{"formula": "In3GaSe4", "sg": "I422", "case": "on the lattice of In3GaTe4", "xc": "PBEsol", "computed min. direct gap [eV]": 0.277}
{"formula": "orthorhombic HfO4Si", "sg": "Cmmm", "case": "+2.4% biaxial strain in (001), no Poisson relaxation", "xc": "GW (G0W0 from PBE)", "computed min. direct gap [eV]": 3.476}
{"formula": "tetragonal hafnium zirconium oxide HfZrO4", "sg": "P-4m2", "case": "under biaxial strain of -0.8% in the (110) plane", "xc": "PBE0@PBE", "computed min. direct gap [eV]": 7.065}
{"formula": "trigonal magnesium zinc sulfide MgZn7S8", "sg": "P3m1", "xc": "HSE06@PBE", "computed min. direct gap [eV]": 3.321}
{"formula": "triclinic BiK2SbTe4", "sg": "P-1", "case": "in the unit cell of Tl2BiSbTe4", "xc": "PBEsol", "computed min. direct gap [eV]": 1.187}
{"formula": "orthorhombic cesium oxide CsO", "sg": "Immm", "case": "+2% axial strain in the [001] direction", "xc": "HSE06@PBE", "computed min. direct gap [eV]": 3.476}
{"formula": "orthorhombic BN", "sg": "Fmm2", "case": "under biaxial strain of +1.5% in the (010) plane", "xc": "HSE03", "computed min. direct gap [eV]": 5.526, "experiment": "BN (hexagonal (h-BN), P63/mmc): smallest direct gap 6.45 eV (film, doped, 300 K, photocurrent excitation spectroscopy)"}
{"formula": "monoclinic Hf2OS3", "sg": "P2_1", "xc": "SCAN", "computed min. direct gap [eV]": 1.880}
{"formula": "PbSbAsO6", "sg": "P-31c", "case": "-1.2% biaxial strain in the (0001) plane", "xc": "PBEsol", "computed min. direct gap [eV]": 2.574}
{"formula": "orthorhombic Ge2O6SiZr", "sg": "Amm2", "xc": "HSE06@PBE", "computed min. direct gap [eV]": 4.307}
{"formula": "trirutile F6Li2Ti", "case": "under biaxial strain of -1.5% in the (001) plane", "xc": "PBE", "computed min. direct gap [eV]": 4.594}
{"formula": "orthorhombic indium gallium aluminum nitride InGaAlN3", "sg": "Imm2", "xc": "PBE", "computed min. direct gap [eV]": 1.206}
{"formula": "alpha-CaF2", "case": "under biaxial strain of -1% in the (001) plane", "xc": "PBE", "computed min. direct gap [eV]": 7.710, "experiment": "unstrained CaF2 (Fm-3m): smallest direct gap 12.1 eV (far-UV reflectance)"}
{"formula": "GeSi2O6", "sg": "C2", "case": "+2% biaxial strain in the (001) plane", "xc": "HSE06@PBE", "computed min. direct gap [eV]": 6.822}
{"formula": "rhombohedral aluminum germanide Al4Ge", "sg": "R-3m", "xc": "HSE06", "computed min. direct gap [eV]": 1.005}
{"formula": "β-Ge3N4", "sg": "P6_3/m", "xc": "LDA", "computed min. direct gap [eV]": 2.754}
{"formula": "monoclinic hafnium titanium sulfide Hf2TiS6", "sg": "C2/m", "xc": "LAK", "computed min. direct gap [eV]": 0.992}
{"formula": "triclinic Al2GaInN12Sc8", "sg": "P-1", "xc": "LDA", "computed min. direct gap [eV]": 0.676}
{"formula": "tetragonal calcium lead tin oxide CaPbSn2O6", "sg": "P4/mmm", "xc": "PBE", "computed min. direct gap [eV]": 2.655}
{"formula": "RbHSO4", "sg": "P21/c", "case": "on the lattice of CsHSO4", "xc": "HSE06@PBE", "computed min. direct gap [eV]": 7.123}
{"formula": "orthorhombic tantalum vanadium oxide TaVO5", "sg": "Cmcm", "case": "at p = 2 GPa", "xc": "PBE0", "computed min. direct gap [eV]": 3.252}
{"formula": "moissanite-6H (CSi)", "case": "starting from P63mc structure 2", "xc": "GW (G0W0 from PBE)", "computed min. direct gap [eV]": 4.063, "experiment": "CSi (cubic, F-43m): smallest direct gap 6.0 eV (300 K)"}
{"formula": "cubic BaSnO3", "sg": "Pm-3m", "xc": "HSE06", "computed min. direct gap [eV]": 2.349, "experiment": "smallest direct gap 3.1 eV (cubic perovskite, single crystal, optical transmission)"}
{"formula": "half-Heusler AsCoTi", "case": "applied [001]–[110] shear of +1.5%", "xc": "r2SCAN", "computed min. direct gap [eV]": 2.222}
{"formula": "tetragonal magnesium chromium oxide MgCr2O4", "sg": "I4_1/amd", "case": "+3% biaxial strain in (001), no Poisson relaxation", "xc": "r2SCAN", "computed min. direct gap [eV]": 2.368, "experiment": "MgCr2O4 (Fd-3m): optical gap 1.95 eV (nanostructure, diffuse reflectance)"}
{"formula": "CdZnTe2", "sg": "R3m", "xc": "GW (G0W0 from PBE)", "computed min. direct gap [eV]": 1.607}
{"formula": "molybdenum selenide MoSe2", "case": "two-dimensional (2D) nanosheet, biaxial strain ε∥ = -0.5%", "xc": "HSE06@PBE", "computed min. direct gap [eV]": 2.154}
{"formula": "Ge2SeTe", "sg": "Pmn21", "case": "+2.25% shear strain between [001] and [010]", "xc": "GW (G0W0 from PBEsol)", "computed min. direct gap [eV]": 0.870}
{"formula": "monoclinic BiS3Sb", "sg": "C2", "xc": "GLLB-SC", "computed min. direct gap [eV]": 2.064}
{"formula": "monoclinic bismuth gold copper sulfide Bi2AuCuS4", "sg": "Pm", "case": "under biaxial strain of -0.75% in the (001) plane", "xc": "PBEsol", "remark": "doubtful: the gap is so narrow that the bands may be crossed or inverted", "computed min. direct gap [eV]": 0.143}
{"formula": "rhombohedral CGe", "sg": "R-3m", "case": "at p = 6 GPa", "xc": "HSE06", "computed min. direct gap [eV]": 0.956}
{"formula": "SnSi4Ge5", "sg": "Cm", "case": "-3% uniaxial strain along [001]", "xc": "HSE06@PBE", "computed min. direct gap [eV]": 1.045}